First-principles data

AuPd (space group P4/mmm), on the lattice of AuCu by PBE => stiffness matrix element C33 277.8 GPa, stiffness matrix element C44 122.3 GPa, directionally averaged bare plasma frequency 6.767 eV, in-plane Drude plasma frequency 6.907 eV, unscreened plasma frequency along c 6.479 eV, orientationally averaged ρλ figure of merit 8.279 10⁻¹⁶ Ω m²
MgCdZnO3 (space group P3m1) by r2SCAN => stiffness matrix element C33 189.5 GPa, stiffness matrix element C44 19.54 GPa, Voigt-Reuss-Hill Poisson ratio ν_VRH 0.394, aggregate compressional wave velocity VP 5.513 km s⁻¹, transverse acoustic velocity vT in polycrystalline form 2.307 km s⁻¹, Debye temperature from elastic constants 328.5 K
trigonal Se (space group P3221) by PBE+D3(BJ) (remark: doubtful: it relaxed to a cell whose proportions differ from the given one's by over 8%) => stiffness matrix element C33 99.06 GPa, stiffness matrix element C44 37.47 GPa, Voigt-Reuss-Hill Poisson ratio ν_VRH 0.221; vs expt.: C33 = 83.6 GPa (at room temperature, on a single crystal), C44 = 14.9 GPa (hexagonal, single crystal, 300 K), Poisson's ratio = 0.27 (trigonal, isotropic value calculated from elastic data)
1T-platinum ditelluride by PBE+D3(BJ) => stiffness matrix element C33 79.25 GPa, stiffness matrix element C44 47.51 GPa